formula & symmetry & case & experiment & theory & remark & calculated band gap [eV] \\
\hline
Pd$_{3}$PtGe$_{2}$Si$_{2}$ & Pm, #6 & - & - & PBE & - & 0.00 \\
R8 Ge & R-3 & (10-10) surface, 9.3 Å film, hydrogen-capped & - & PBEsol & - & 0.33 \\
HfO$_{2}$ & P4$_{2}$/nmc, #137 & (1 0 0) surface, 3.6 Å film & bulk HfO2 (monoclinic, P21/c): band gap 5.7 eV & PBE0@PBE & - & 6.31 \\
CsTlClI & P4mm, #99 & (1 1 0) surface, 3.5 Å film & - & HSE06@PBE & - & 3.63 \\
Cd$_{2}$P$_{3}$Cl & C2/c, #15 & - & band gap 1.87 eV (powder) & HSE06@PBE & - & 1.84 \\
Hf$_{3}$TiS$_{8}$ & - & freestanding sheet & - & PBEsol & - & 0.64 \\
KHgSb & P6$_{3}$/mmc, #194 & (11$\bar{2}$0) surface, 4.8 Å film & KHgSb (P63/mmc): band gap 0.2 eV (roughly, an indirect gap, at 10 K, by angle-resolved photoemission, on a single crystal) & revPBE+D3(BJ) & - & 1.01 \\
InAlSb$_{2}$ & P3m1, #156 & - & - & HSE06@PBE & - & 1.09 \\
ZrGeO$_{4}$ & Cmmm, #65 & - & - & PBEsol & - & 1.36 \\
zinc-blende InSb & F-43m & (110) surface, 7.0 Å film & bulk InSb (sphalerite, F-43m): band gap 0.17 eV (300 K, direct) & r²SCAN+rVV10 & - & 0.49 \\
chalcopyrite MgSnAs$_{2}$ & I$\bar{4}$2d, #122 & (1 1 0) surface, 8.7 Å film & - & revPBE+D3(BJ) & - & 0.89 \\
InAlPAs & R3m, #160 & (11$\bar{2}$0) surface, 8.2 Å film & - & HSE06 & - & 1.99 \\
CdHgTe$_{2}$ & - & (11$\bar{2}$0)-oriented slab, about 9 Å thick ({110} on the underlying cubic axes) & - & PBE & - & 0.98 \\
W$_{4}$S$_{3}$Se$_{4}$Te & Cm, #8 & - & - & rev-vdW-DF2 & - & 0.86 \\
beta-PbO & Pbcm & sheet, 4 layers & bulk PbO (orthorhombic, Pbcm): band gap 2.7 eV (indirect) & HSEsol & - & 2.98 \\
MgTe & - & (10-10) film, about 7 Å thick, with Se for the outermost Te & - & PBE & - & 1.57 \\
CaCl$_{2}$ & R$\bar{3}$m, #166 & freestanding sheet, 5 layers & bulk CaCl2 (Pnnm): band gap 10.5 eV (single crystal, XPS and quantum yield) & rev-vdW-DF2 & - & 5.21 \\
Ga3Al2P5 & R3m & (11-20) surface, 7.8 Å film & - & WC & - & 1.25 \\
BaSrTiRuO$_{6}$ & P4mm, #99 & - & - & PBE & - & 0.00 \\
CaF2-type PtAl$_{2}$ & - & (1 1 0) surface, 10.4 Å film & bulk PtAl2 (Fm-3m): band gap 0 eV (a metal, no gap) & PBEsol & - & 0.00 \\
CoP$_{2}$ & P2$_{1}$/c, #14 & (0 1 0) surface, 11.1 Å film & bulk CoP2 (P21/c): band gap 0.34 eV (powder, temperature dependence of resistivity) & PBEsol & doubtful: the gap is so narrow that the bands may be crossed or inverted & 0.13 \\
TiCrSb$_{2}$ & P$\bar{3}$m1, #164 & (10$\bar{1}$0) surface, 10.5 Å film & - & PBEsol & - & 0.00 \\
Bi$_{3}$SbTe$_{6}$ & Pm, #6 & - & - & HSE06@PBE & - & 0.46 \\
C54 TiGe$_{2}$ & Fddd, #70 & (1 0 0) surface, 3.7 Å film & bulk TiGe2 (Fddd): band gap 0 eV (metallic, no gap) & r2SCAN & - & 0.00 \\